We ran PBEsol+DMFT on Mn2FeCoNi8 [No. 69] (remark: not the ground state) and found that its theoretical energy gap is 0.00 eV.

We ran HSE on Na2Mg2Si2O7 [No. 162] and found that its theoretical energy gap is 5.86 eV.

When Cs2La2ZnCdS6 [No. 38] is calculated with ωB97X, the theoretical energy gap is 8.50 eV.

We ran HSE on MgZn2SSe2 [No. 156] (lattice parameters set to MgCd2SSe2 values) and found that its theoretical energy gap is 1.51 eV.

We ran HSE on Sc4Mn5RuSn2 [C2/m] and found that its theoretical energy gap is 0.00 eV.

When TaPt [Pmma] (-2% uniaxial strain along [001]) is calculated with HSE, the theoretical energy gap is 0.00 eV. In the lab, unstrained TaPt (phase not stated) shows a band gap of 0 eV (a metal, no gap).

We ran SG4 on HfS2 [R-3m] (-0.5% uniaxial strain along [0001]) and found that its theoretical energy gap is 0.99 eV. Measurements on unstrained HfS2 (P-3m1) find a band gap of 2.02 eV (300 K, transmittance and thermoreflectance).

When MoS3 [No. 74] ((001)-plane biaxial strain: +2%) is calculated with r2SCAN+SOC, the theoretical energy gap is 0.00 eV.